First-principles data

## Fe₃PtNi₃ in I4mm, no. 107
PBEsol results
remark: doubtful: it relaxed to a cell whose proportions differ from the given one's by over 8%
net moment: 1.43 μB/atom

## Nb4Pt5Sn5 in I-4, neutral Nb-on-Sn antisite (4-fold site), 28-atom cell, from the pure elements
r2SCAN results
defect formation energy: 2.90 eV

## LaYSbTe in R3m, Pb substituting for Sb, 1 in 7
HSE06 results
remark: doubtful: it includes the strain energy of another functional's geometry
substitution energy: 1.25 eV

## L12-ordered CoPt₃(111) surface, 4.4 Å film
r2SCAN results
remark: doubtful
surface energy: 1.80 J/m2

## InTe (indium monotelluride) in I4/mcm, no. 140
HSE06 results
computed band gap: 0.00 eV
experiment: band gap 0.22 eV (polycrystal, optical absorption)

## YCuAl in P31m, no. 157, In at the Al position (In(Al)), 1 in 9
TM results
remark: doubtful: it includes the strain energy of another functional's geometry
substitution energy: -0.01 eV

## SrPdP(11-20) surface in P-6m2, no. 187, 10.2 Å film
LDA results
work function: 3.77 eV

## SiTe in C2, sheet, 3 layers
rVV10 results
electron affinity: 4.05 eV

## Mg₃Pd₂Ag₃ in P-62m, no. 189, neutral Mg-site vacancy (V(Mg)), 24-atom cell, from the pure elements
LDA results
remark: doubtful: it includes the strain energy of another functional's geometry
defect formation energy: 2.52 eV

## Cd₆SSe₃Te₂ in Pm, no. 6, Sb at the Te position (Sb(Te)) (site 1 of 2), 1 in 8
r2SCAN results
lattice constant a: 7.596 Å
lattice constant b: 4.396 Å
lattice constant c: 10.86 Å
mean distance from the doped site to its 4 nearest neighbours: 2.746 Å
change in volume per atom: -0.142 %

## Sr₂H₃NO₆ in P-62m, no. 189, Si at the N position (Si(N)), 16.7% Si
r2SCAN+D3(BJ) results
net spin moment of the cell: 0.994 μB
largest spin moment on one atom: 0.046 μB

## Pb₆Se₅Te in C2/m, no. 12
r2SCAN results
remark: doubtful
mean electron mass: 0.15 m_e

## BaCu2Sb2Se6 in P-1, (010) surface, 13.6 Å film
HSE06 results
computed smallest direct gap: 1.358 eV

## Cs₂BaCd₂O₄(010) surface in C2/m, no. 12, 5.9 Å film
HSE06 results
mean distance to the nearest neighbour: 2.287 Å
distance between the film's outermost nuclei: 4.376 Å
shortest distance between two atoms: 1.993 Å

## Cs₂SeCl₆ (cesium hexachloroselenate) in Fm-3m, no. 225, (110) slab, 7.3 Å film
optB88-vdW results
remark: doubtful: it includes the strain energy of another functional's geometry
surface energy: 0.26 J/m2

## Sn₂Ge₃Si₃ in Amm2, no. 38, Pb at the Sn position (Pb(Sn)), 1 in 8
r2SCAN results
substitution energy: 0.61 eV

## GeSe₂ (germanium diselenide) in Fdd2, no. 43
SCAN+rVV10 results
computed widest gap near the Fermi level: 1.822 eV
computed gap between filled and empty levels: 1.822 eV
experiment: GeSe2 (amorphous): optical gap 2.25 eV

## WRu₃Ge₄ in R3, no. 146, neutral Ru-site vacancy (V(Ru)), 32-atom cell, from the pure elements
r2SCAN results
defect formation energy: 0.93 eV

## Rh₃Sn₄(10-11) surface in R-3m, no. 166, 10.5 Å film
HSE06 results
density of states within about 0.2 eV of the Fermi level: 0.434 states/eV per atom

## Ta4Co5 in I4/mmm, (100) surface, 4.0 Å film
WC results
density of states within about 0.2 eV of the Fermi level: 1.186 states/eV per atom
spin polarisation near the Fermi level: -47.43 %
largest spin moment on one atom: 1.360 μB

## BaIrGa₂ in P6₃/mmc, no. 194, neutral Ir interstitial (Irᵢ), 32-atom cell
MS1 results
density of states within about 0.4 eV of the Fermi level: 0.537 states/eV per atom

## Zr₅C₄N(010) surface in Immm, no. 71, 9.3 Å film
r2SCAN+D3(BJ)-ATM results
density of states within about 0.2 eV of the Fermi level: 0.213 states/eV per atom

## MnZn₂N₃(110) surface in Cmc2₁, no. 36, 9.4 Å film
r2SCAN results
remark: not the ground state
electron affinity: 4.42 eV

## D019 Ti₃Sn(10-11) surface in P6₃/mmc, no. 194, 10.3 Å film
HSE06 results
computed band gap: 0.00 eV